Computed values

Task: estimate the GFN1-xTB (tight binding) result for zinc blende germanium carbide (space group F-43m, no. 216).
Answer: calculated bandgap energy 3.02 eV

Q: What does HSEsol give for AgYOS (space group Pmm2) (on the lattice of KYOS)?
A: The calculated bandgap energy is 1.00 eV.

Task: estimate the HSE06+D3(BJ) result for In2GaAs3 (space group I-4m2).
Answer: calculated bandgap energy 0.32 eV

Task: estimate the DFT (LDA) result for Al2TeSe (space group R3m).
Answer: calculated bandgap energy 0.90 eV

Q: What does DFT-r2SCAN give for ordered PtGe0.25Si0.75 (space group Pm, no. 6) (uniaxial strain ε = +2.4% along [100])?
A: The calculated bandgap energy is 0.00 eV.

Q: What does DFT-HSE06 give for AlZr4N3 (space group P6_3/mmc, no. 194) (keeping the Ti4AlN3 lattice)?
A: The calculated bandgap energy is 0.00 eV.

Task: estimate the HSEsol result for Cu2InAlO4 (space group C2/m).
Answer: calculated bandgap energy 2.36 eV

Q: What does DFT-PBEsol give for HgY (space group R-3m, no. 166)?
A: The calculated bandgap energy is 0.00 eV.

Q: What does HSEsol give for delafossite AgLuO2 (space group R-3m, no. 166) (external pressure of 1.5 GPa)?
A: The calculated bandgap energy is 3.48 eV.

Q: What does PBE+D3(BJ) give for Sb4S2TeSeI4 (space group Pm)?
A: The calculated bandgap energy is 1.10 eV.

Q: What does GW (G0W0@PBE) give for ordered Al0.75Ga0.25N (space group Pm-3m, no. 221) (external pressure of 16 GPa)?
A: The calculated bandgap energy is 3.89 eV.
When Al0.75Ga0.25N (alloy, P63mc) is measured, the band gap is 5.2 eV (film, doped, 295 K, photoluminescence).

Q: What does TPSS give for RuZrN2 (space group R-3m, no. 166)?
A: The calculated bandgap energy is 0.62 eV.

Task: estimate the DFT-PBEsol result for Sn2GeGa (space group Cm) (on the lattice of Sn2GeSi).
Answer: calculated bandgap energy 0.00 eV

Task: estimate the HSEsol result for ZrSiC2 (space group P6_3mc, no. 186) (-1.2% (0001) biaxial strain).
Answer: calculated bandgap energy 1.42 eV

Q: What does GW (G0W0@LDA) give for zinc-blende GaN (space group F-43m)?
A: The calculated bandgap energy is 2.75 eV.
As measured, GaN (F-43m) has a band gap of 3.3 eV (zincblende, 0 K, direct).

Q: What does HSE06@PBE give for BaSr2O3 (space group P-3m1) (-3% uniaxial strain along [0001], other dimensions held)?
A: The calculated bandgap energy is 4.24 eV.

Q: What does DFT-PBE give for Zn2MgO3 (space group P3m1, no. 156) (P3m1 site ordering, fraction of unlike pairs = 17%)?
A: The calculated bandgap energy is 1.33 eV.
Experimentally, Zn2MgO3 (alloy, P63mc) has a band gap of 3.99 eV (film, optical transmission).

Q: What does B3LYP give for KHV2O6 (space group R3, no. 146)?
A: The calculated bandgap energy is 3.94 eV.

Task: estimate the PBEsol0 result for Sn2Ge2STe3 (space group Cm, no. 8) (-1% (010) biaxial strain).
Answer: calculated bandgap energy 1.32 eV

Q: What does DFT-PBE give for SnZnCd (space group P-6m2, no. 187) (external pressure of 8 GPa)?
A: The calculated bandgap energy is 0.00 eV.

Q: What does PBE0@PBE give for HfO2 (space group Pca21)?
A: The calculated bandgap energy is 6.97 eV.
Experiment gives HfO2 (phase not stated) a band gap of 5.6 eV.

Q: What does DFT-HSE06 give for La4N2Te3 (space group Pnnm)?
A: The calculated bandgap energy is 1.30 eV.

Q: What does DFT-PBEsol give for GaInSe3 (space group P6_3/mmc, no. 194)?
A: The calculated bandgap energy is 0.00 eV.

Q: What does r²SCAN+D3(BJ)-ATM give for CdMg5O6 (space group Cm, no. 8) (keeping the Mg5ZnO6 lattice)?
A: The calculated bandgap energy is 2.91 eV.